Calculated properties

With GGA-PBEsol, we obtain for orthorhombic Na₃H₂F (Immm) (remark: without LO-TO splitting) a maximum zone-center phonon frequency (no LO-TO splitting) of 825 cm-1.
With GGA-PBEsol, we obtain for cotunnite-type lead bromide (Pnma) (at 4 GPa) (remark: without LO-TO splitting) a maximum zone-center phonon frequency (no LO-TO splitting) of 156 cm-1.
With r²SCAN, we obtain for cubic Rb₂HfBr₆ (Fm3̄m) (remark: without LO-TO splitting) a maximum zone-center phonon frequency (no LO-TO splitting) of 207 cm-1.
Calculations on Cu2CdSiSe4 (Pmn21) (-1% uniaxial strain along [100]) with PET-OMat-S (machine-learned potential) (remark: without LO-TO splitting) yield a maximum zone-center phonon frequency (no LO-TO splitting) of 393 cm-1.
With r²SCAN, we obtain for Ta2CuPdAl2 (C2/m) (remark: without LO-TO splitting) a maximum zone-center phonon frequency (no LO-TO splitting) of 497 cm-1.
Calculations on orthorhombic WRu₄Al₃ (Pmmm) with SevenNet-0 (machine-learned potential) (remark: without LO-TO splitting) yield a maximum zone-center phonon frequency (no LO-TO splitting) of 332 cm-1.
With GGA-PBEsol, we obtain for orthorhombic TaNb₂W₂Ti (Cmmm) (remark: without LO-TO splitting) a maximum zone-center phonon frequency (no LO-TO splitting) of 207 cm-1.
With r²SCAN, we obtain for double perovskite barium lutetium tantalate (remark: without LO-TO splitting) a maximum zone-center phonon frequency (no LO-TO splitting) of 825 cm-1.
Calculations on tetragonal InGaAsP (P4̄m2) with PET-OMat-S (machine-learned potential) (remark: without LO-TO splitting) yield a maximum zone-center phonon frequency (no LO-TO splitting) of 326 cm-1.
Calculations on CrB-type VB (Cmcm) with PET-OMAD-S (machine-learned potential) (remark: without LO-TO splitting) yield a maximum zone-center phonon frequency (no LO-TO splitting) of 780 cm-1.
With GGA-PBEsol, we obtain for M-YTaO4 (C2/c) (+3% uniaxial strain along [100]) (remark: without LO-TO splitting) a maximum zone-center phonon frequency (no LO-TO splitting) of 794 cm-1. Measurements on unstrained YTaO4 (C2/c) find a highest zone-centre phonon of 825 cm⁻¹ (powder, Raman at room temperature).
Calculations on rhombohedral Cd₆HgSe₃Te₄ (R3m) with GGA-PBEsol (remark: without LO-TO splitting) yield a maximum zone-center phonon frequency (no LO-TO splitting) of 185 cm-1.
Calculations on tetragonal Cu₂MnSiSe₄ (I4̄2m) (+1.6% biaxial strain in the (001) plane) with r²SCAN (remark: without LO-TO splitting) yield a maximum zone-center phonon frequency (no LO-TO splitting) of 392 cm-1.
Calculations on tetragonal YMn₂Ga₂C (P4/mmm) with GGA-PBEsol (remark: without LO-TO splitting) yield a maximum zone-center phonon frequency (no LO-TO splitting) of 609 cm-1.
With PET-OMat-S (machine-learned potential), we obtain for tetragonal TiMn₂ (I4/mmm) (remark: without LO-TO splitting) a maximum zone-center phonon frequency (no LO-TO splitting) of 319 cm-1.
With MACE-MPA-0 (machine-learned potential), we obtain for tetragonal LaNiP (I4₁md) (on the lattice of LaNiAs) (remark: without LO-TO splitting) a maximum zone-center phonon frequency (no LO-TO splitting) of 231 cm-1.